First-principles data

Formula & Symmetry & System & Method & Theoretical band gap [eV] & measured \\
\hline
RuRh & R3̄m, #166 & (112̄0)-oriented surface, 4.0 Å thick film & revPBE & 0.00 & - \\
ilmenite NaNbO₃ & - & - & r²SCANh & 5.29 & NaNbO3 (Pbcm): band gap 3.48 eV \\
layered hexagonal AlN & P63/mmc & (10-10) surface, 17.2 Å film & DFT-PBEsol & 1.87 & bulk AlN (2H, P63mc): band gap 6.2 eV (300 K) \\
BSbO₄ & I4̄, #82 & (100)-oriented surface, 12.0 Å thick film & HSE06@PBE & 4.17 & - \\
AlAs & - & (110)-oriented surface, 16.2 Å thick film & DFT-HSE06 & 1.73 & bulk AlAs (F-43m): band gap 2.16 eV (298 K) \\
ordered W₀.₅Mo₀.₅C & P6̄m2, #187 & - & DFT-r2SCAN & 0.00 & band gap 0 eV (hexagonal, a metal, no gap) \\
AgCuS & Cmcm, #63 & (010)-oriented surface, 3.4 Å thick film & PBE+D3(BJ) & 1.32 & bulk AgCuS (room-temperature orthorhombic (beta), Cmc21): band gap 1.25 eV (powder, 300 K, diffuse reflectance) \\
cuprite-type Ag₂O & - & (111)-oriented surface, 10.7 Å thick film & HSE06+D3(BJ)-ATM & 1.51 & bulk Ag2O (Pn-3m): band gap 1.2 eV (300 K) \\